* wurtzite ZnTe: M08-SO theoretical minimum direct energy gap 3.708 eV [observed: ZnTe (P63mc): band gap 2.3 eV (nanostructure, micro-photoluminescence of single nanowires at room temperature)]
* Pt2Cu2Al (space group I4/mmm), on the lattice of Co2Cu2Al: EAM (force field) lowest optical phonon frequency at Γ (imaginary shown as negative) 84.83 1/cm
* Na4BaP2 (space group R-3m, rhombohedral): hybrid DFT (HSE06) crystallographic density Dx 2.735 g/cm^3, mean nearest-neighbour distance 2.952 Å, lattice constant a 4.881 Å, lattice parameter c 25.72 Å, average of the 14 shortest interatomic distances from the Ba site 3.544 Å
* ordered PbS0.5Te0.5 (space group R-3m, rhombohedral): WC theoretical minimum direct energy gap 0.425 eV
* SnGeSi4 (space group Imm2), at 2 GPa: DFT (r2SCAN) lattice constant a 3.965 Å, unit cell dimension b 3.971 Å, lattice parameter c 16.90 Å, crystallographic density Dx 3.791 g/cm^3, mean nearest-neighbour distance 2.405 Å, shortest Si–X distance (X in the first shell) 2.367 Å
* Pd2NiSn (space group Fm-3m, cubic): DFT (r2SCAN) crystallographic density Dx 10.78 g/cm^3, mean nearest-neighbour distance 2.693 Å, lattice constant a 6.219 Å, average of the 8 shortest interatomic distances from the Ni site 2.693 Å
* Be5Zr (space group P6/mmm, hexagonal): hybrid DFT (HSE06) formation energy from the elements -0.27 eV per atom
* Ag2PtCu2Al3 (space group Cmm2, orthorhombic): DFT (PBEsol) elastic Debye temperature θD 274.3 K